Simulation summary

At the r²SCAN level, PbSnO3 [R-3] shows a mean atomic volume of 17 A^3/atom. In experiments on PbSnO3 (Fd-3m), the volume is 15.39 Å³/atom (diffraction).

At the r²SCAN level, BaTiNiAs₂ [I4̄m2, no. 119] shows a mean atomic volume of 22 A^3/atom.

According to PBEsol, CaLa₂Zn [Immm, no. 71] has a mean atomic volume of 30 A^3/atom.

According to HSE06+D3, ZrS₂I₂ [C2/m, no. 12] has a mean atomic volume of 32 A^3/atom.